Computed values

Formula; Symmetry; Case; Theory; Remark; Result; expt.
FeNi₂; Cmcm, orthorhombic; -; DFT-PBE; -; volume 11.2 Å³ per atom; -
Sn₃Ge₃Si₄; Imm2, orthorhombic; -1.5% biaxial strain in the (001) plane; DFT-PBEsol; -; theoretical band gap 0.00 eV; -
L12 AuAg₃; -; -; CHGNet 0.3.0 (machine-learned potential); -; lowest optical phonon at the zone centre (negative if imaginary) 67.63 cm⁻¹; -
In (indium); C2/m, monoclinic; -; LDA (VWN); doubtful: it includes the strain energy of another functional's geometry; energy relative to the Pm-3m structure -63.04 meV/atom; -
ZnO (zinc(II) oxide); P4₂/mnm, tetragonal; +0.5% biaxial strain in the (001) plane; DFT-PBE; -; volume 13.1 Å³ per atom; unstrained ZnO (P63mc): volume 11.90 Å³/atom (293 K, diffraction)
Pt3Cd3Ga2; Pm; -; SCAN; -; density of states within about 0.2 eV of the Fermi level 0.401 states/eV per atom; -
C (carbon); -; 2D form, +2% uniaxial strain in its plane, at right angles to a shortest lattice vector, other dimensions held; GFN1-xTB (tight binding); -; "energy relative to the unstrained cell 11.85 meV/atom; uniaxial stress, positive in tension 7.137 N/m"; -
LaLuAl2O6; R3; +1% biaxial strain in the (0001) plane; optB88-vdW; -; theoretical band gap 5.26 eV; -
Au₄V₂O₇; P3̄m1, trigonal; -; DFT-HSE06; -; theoretical band gap 0.00 eV; -
HgZn3S4; P3m1; -; DFT-r2SCAN; -; volume 21.0 Å³ per atom; -
CsInPb₂F₆; R3, rhombohedral; -; DFT-PBE; -; bulk modulus 20 GPa; -
PtSi (platinum silicide); Fm3̄m, cubic; -; PET-OMAD-S (machine-learned potential); -; energy relative to the Pnma structure 382.1 meV/atom; -
zincblende gallium(III) arsenide; F4̄3m, cubic; -; WC; doubtful: it includes the strain energy of another functional's geometry; energy relative to the NiAs type structure -274.5 meV/atom; -
PbZnSe2; P3m1; at 2 GPa; DFT-PBE; -; hole mass (harmonic mean over directions) 0.444 m_e; -
ZrTaC₂; P4/mmm, tetragonal; +6.75% shear strain between [001] and [110]; DFT-PBE; without LO-TO splitting; highest zone-center phonon frequency 633 cm⁻¹; -
Sc₂O₃ (scandia); P6/mmm, hexagonal; -; DFT-PBE; -; theoretical band gap 1.41 eV; Sc2O3 (Ia-3): band gap 6.0 eV (approximate)